{"formula": "hexagonal niobium diboride", "xc": "optB88-vdW", "remark": "doubtful: it includes the strain energy of another functional's geometry", "formation energy [eV/atom]": -0.69, "experiment": "formation enthalpy -219 kJ/mol (298 K, calorimetry)"}
{"formula": "Cd2O4PbZn", "sg": "#38", "case": "pressurized to 6 GPa", "xc": "DFT-LDA", "volume [Å³/atom]": 12.6}
{"formula": "SrCa2F6", "sg": "P-3m1", "case": "-3.6% biaxial strain in the (0001) plane", "xc": "DFT (PBE)", "energy relative to the unstrained cell [meV/atom]": 14.41, "mean in-plane stress, positive in tension [GPa]": -4.418}
{"formula": "RuSi2", "sg": "#225", "case": "with the lattice vectors of CoSi2", "xc": "DFT (PBEsol)", "lowest optical phonon at the zone centre (negative if imaginary) [cm⁻¹]": 392.0}